DFT results

wolframite-type MgMoO4 (#13), Au-on-Mg substitution, 1 in 4 by HSE06 → theoretical widest gap near the Fermi level 1.163 eV, theoretical gap between filled and empty levels 0.000 eV [experiment: MgMoO4 (C2/m): optical gap = 4.97 eV (the energy at which the edge's Urbach tails converge, from 100 to 500 K, by optical absorption, on a single crystal)]
monoclinic Fe3CoRh4As8 (#8) by optPBE-vdW (remark: doubtful: it includes the strain energy of another functional's geometry) → formation energy -0.27 eV/atom
orthorhombic Al2SiO5 (#63) by HSE06 (remark: doubtful: it includes the strain energy of another functional's geometry) → formation energy -2.96 eV/atom [experiment: Al2SiO5 (phase not stated): formation enthalpy = -619.5 kcal/mol (298 K)]
orthorhombic NaAcPb2Se2S2 (#44) by HSE06 → volume 28.2 Å³/atom
rhombohedral Pd4Ag (#166) by HSE06 (remark: doubtful: it includes the strain energy of another functional's geometry) → formation energy -0.03 eV/atom
rhombohedral PdAu (#166), Ag-on-Au substitution, 1 in 16 by r2SCAN → density of states within about 0.4 eV of the Fermi level 0.677 states/eV per atom
(100) tetragonal In4GaP5 surface (#119), 6.1 Å film by SevenNet-0 (machine-learned potential) → surface energy 0.55 J/m2
monoclinic PdZrMoSe6 (#8), 2D sheet, 2 layers by MS1 → density of states within about 0.2 eV of the Fermi level 0.260 states/eV per atom